First-principles data

## rock-salt TiC [Fm-3m], Ce substituting for Ti, 1 in 16
r2SCAN results
lattice parameter a: 4.392 Å
mean distance between the dopant and its 6 nearest neighbours: 2.305 Å
relative change in volume per atom: 4.521 %

## NiPd<sub>6</sub>Cr<sub>2</sub> [Fmmm]
PBEsol results
remark: not the ground state
lattice parameter a: 3.850 Å
cell parameter along the b axis: 11.05 Å
cell length c: 11.57 Å
density: 10.81 g/cc
mean NN distance: 2.565 Å
separation of the closest pair of atoms: 2.537 Å

## B2 RuV, iridium-on-vanadium substitution, 1 in 16
r2SCAN results
lattice parameter a: 2.994 Å
mean distance between the dopant and its 8 nearest neighbours: 2.754 Å
relative change in volume per atom: 0.791 %

## CaCu3Sn4O12 [Im-3]
r2SCAN results
lattice parameter a: 7.664 Å

## Ga<sub>6</sub>Se<sub>5</sub>S [P3m1]
r2SCAN+D3(BJ) results
lattice parameter a: 3.727 Å
cell length c: 23.96 Å

## BiInNi<sub>2</sub> [P-6m2], germanium-on-bismuth substitution (site 1 of 2), 1 in 9
r2SCAN results
lattice parameter a: 5.350 Å
cell length c: 8.547 Å
mean distance between the dopant and its 6 nearest neighbours: 2.528 Å
relative change in volume per atom: -1.692 %

## Ni<sub>6</sub>CrSb [P4/mmm], iron-on-nickel substitution (next to 2 Cr, 8 Ni and 2 Sb), 1 in 24
r2SCAN results
lattice parameter a: 3.645 Å
cell length c: 7.217 Å
mean distance between the dopant and its 12 nearest neighbours: 2.581 Å
relative change in volume per atom: 1.810 %

## coesite (SiO2) [C2/c]
r2SCAN results
lattice parameter a: 7.149 Å
cell parameter along the b axis: 12.40 Å
cell length c: 7.136 Å
β (conventional cell): 119.5 degrees
experiment: a = 7.146, b = 12.392, c = 7.178 Å (single crystal, single-crystal X-ray diffraction, on the paper's own axes)